Calculated properties

Cd6Si2N [Fm-3m], on the lattice of Mg6Si2N by HSE06 hybrid DFT -> theoretical band-gap energy 0.00 eV
SOF2 [P1] by rVV10 -> calculated density 2.147 g cm⁻³, average nearest-neighbor distance 1.548 angstrom, mean S-site bond distance (CN = 3) 1.583 angstrom
Mg2HgZn2Se5 [R3m], +3% uniaxial strain along [11-20] by GGA-PBEsol -> V/N 25.3 A^3/atom
MgMoIr$_2$ intermetallic [P4/mmm] by GGA-PBEsol -> theoretical band-gap energy 0.00 eV
TiCu2Al [F-43m] by r2SCAN meta-GGA -> V/N 13.5 A^3/atom; vs experimental value: TiCu2Al (Fm-3m): volume = 13.66 Å³/atom (diffraction)
vanadium molybdenum tungsten oxide (V$_2$MoWO$_{10}$) [P$\bar{4}$] by r2SCAN+D3(BJ) (remark: not the ground state) -> net magnetization 0.14 μB/atom
cesium silver telluride (CsAgTe) [P$\bar{6}$m2] by PET-MAD-S 1.6 (machine-learned potential) -> elastic constant C$_{44}$ 10.68 GPa, Poisson's ratio (Hill) 0.268, longitudinal wave velocity of the polycrystalline aggregate 2.907 km s⁻¹, polycrystalline transverse sound velocity 1.638 km s⁻¹, Debye temperature from elastic wave velocities 161.7 K
Sc$_2$HfMn intermetallic [P4/mmm] by HSE06 hybrid DFT (remark: doubtful) -> E$_f$ 0.04 eV per atom